1. CdHgBr2I2 (P-4m2), -0.5% uniaxial strain along [110]: B3LYP theoretical band-gap energy 2.45 eV
2. sodium niobium sulfide (NaNbS₂) (P6₃/mmc, hexagonal): DFT-PBE mean atomic volume 18.0 A^3/atom [measured: volume 17.81 Å³/atom (diffraction)]
3. NaLiHfMoO₆ (R3, rhombohedral): PET-MAD-S 1.6+D3(BJ) (machine-learned potential) mean atomic volume 11.4 A^3/atom
4. Li4Mn4PAs3 (Amm2): MACE-MPA-0 (machine-learned potential) minimum optical phonon frequency ω_min at the Γ point (imaginary modes negative) 100.9 cm⁻¹
5. AgBSi (P6₃/mmc, hexagonal), at 2.5 GPa: PET-OMAD-S (machine-learned potential) mean atomic volume 13.6 A^3/atom
6. LuSi₂TaO₈ (I4̄m2, tetragonal): MACE-MPA-0 (machine-learned potential) compression modulus 208 GPa
7. Pt₄GeSi₃ (Cmc2₁, orthorhombic): DFT-PBE ΔEf -0.60 eV per atom
8. ScAl3O6 (Cm), +3.6% biaxial strain in the (100) plane, other dimensions held: mBJ (remark: doubtful) CBM effective mass 2.06 m_0
9. rubidium oxide (RbO) (Fm3̄m, cubic): DFT-PBEsol mean atomic volume 21.8 A^3/atom
10. barium strontium tin oxide (Ba₃SrSn₄O₁₂) (Pmm2, orthorhombic), +2.4% strain along [100], no Poisson relaxation: DFT-PBEsol theoretical direct gap Eg,dir 1.054 eV
11. 1T-titanium diselenide (P3̄m1, trigonal): DFT (LDA) (remark: doubtful: the average over energy may be far from the value at the Fermi level itself, and can even change the other way) DOS within ~0.2 eV of EF 0.340 states/eV per atom
12. lead metastannate (P4mm, tetragonal), with the lattice vectors of PbTiO₃: DFT-PBEsol hole effective mass (harmonic mean over directions) 0.647 m_0
13. cesium rubidium iron arsenide (CsRbFe₄As₄) (C2/m, monoclinic), AFM stacking of FM (110) layers: DFT-PBEsol mean atomic volume 21.2 A^3/atom
14. Fe₄Ni intermetallic (Fmmm, orthorhombic), (001) biaxial strain, ε = +2%: DFT-PBEsol mean atomic volume 11.1 A^3/atom
15. SnSi7C8 (R3m), +2% uniaxial strain along [11-20]: PET-OMAD-S (machine-learned potential) mean atomic volume 11.1 A^3/atom
16. cubic cadmium indium sulfide: DFT-PBE mean atomic volume 24.3 A^3/atom [measured: volume 22.48 Å³/atom (diffraction)]
17. cubic Ba₂BiSbO₆: DFT-PBE lattice constant a 8.674 Å, crystal density 7.139 g/cm3, average nearest-neighbor distance 2.260 Å, minimum first-shell distance around Sb 2.021 Å, distance from antimony to the furthest atom in its first coordination sphere 2.021 Å [measured: a = 8.579 Å (diffraction)]
18. BiSbTe₃ (Cm, monoclinic): PBE+D3(BJ) ΔEf -0.12 eV per atom
19. HfSiC₂ (P3m1, trigonal): revTPSS (remark: doubtful: it includes the strain energy of another functional's geometry) ΔEf -0.18 eV per atom
20. tantalum vanadium nitride (TaV₅N₆) (P6̄m2, hexagonal): vdW-DF-cx DOS within ~0.4 eV of EF 0.178 states/eV per atom
21. hafnium tantalum tungsten carbide (HfTa₂WC₄) (R3m, rhombohedral): LAK (remark: doubtful: it includes the strain energy of another functional's geometry) ΔEf -0.56 eV per atom
22. Ta₂Si₃C₅ (P3m1, trigonal), -0.75% uniaxial strain parallel to [0001]: DFT-PBE lattice constant a 3.204 Å, lattice parameter c 13.46 Å, crystal density 7.025 g/cm3, average nearest-neighbor distance 1.953 Å, minimum first-shell distance around Ta 2.033 Å, distance from tantalum to the furthest atom in its first coordination sphere 2.159 Å
23. gallium aluminum antimonide (Ga₂AlSb₃) (I4̄m2, tetragonal): DFT-r2SCAN mean atomic volume 29.1 A^3/atom
24. ferroelectric LiNbO3 (R3c), -1.5% biaxial strain in the (0001) plane: GLLB-SC theoretical band-gap energy 6.05 eV [measured: unstrained LiNbO3 (R3c): band gap 4.0 eV (approximate value)]